Computed values

* 1T-vanadium(IV) telluride (No. 164): GGA-PBEsol computed electronic band gap 0.00 eV
* Ca$_{3}$LaAs$_{3}$ (No. 161): HSE computed electronic band gap 1.06 eV
* CsPb$_{2}$CoO$_{6}$ (No. 162): HSE computed electronic band gap 2.59 eV
* AgLaOS (No. 129): HSE computed electronic band gap 2.36 eV
* calcium gadolinium aluminum oxide (CaGdAlO$_{4}$) (No. 107): GGA-PBE computed electronic band gap 2.87 eV; vs lab value: CaGdAlO4 (I4/mmm): band gap = 4.5 eV (single crystal)
* ThSbS (No. 62): r²SCAN computed electronic band gap 0.00 eV
* Tl$_{4}$InS$_{3}$ (No. 87): HSE computed electronic band gap 1.24 eV
* ZrCdIn$_{2}$ (No. 139): r²SCAN computed electronic band gap 0.00 eV
* TlCu$_{2}$IBr$_{2}$ (No. 63): HSE computed electronic band gap 3.03 eV
* CsPtSn (No. 215): r²SCAN computed electronic band gap 0.00 eV
* ordered Rb0.2Li0.8F (P4/nmm): r2SCAN0 computed electronic band gap 11.24 eV
* double perovskite strontium yttrium niobate: HSE computed electronic band gap 4.94 eV; vs lab value: band gap = 3.9 eV (powder, diffuse reflectance)
* V$_{3}$Co$_{2}$P (No. 227): r²SCAN computed electronic band gap 0.00 eV
* HSi$_{2}$O$_{3}$Br (No. 1): HSE computed electronic band gap 7.19 eV
* Rb$_{2}$TlSbCl$_{6}$ (No. 225): HSE computed electronic band gap 1.99 eV
* Rb$_{2}$GeBr$_{6}$ (No. 225): HSE computed electronic band gap 1.46 eV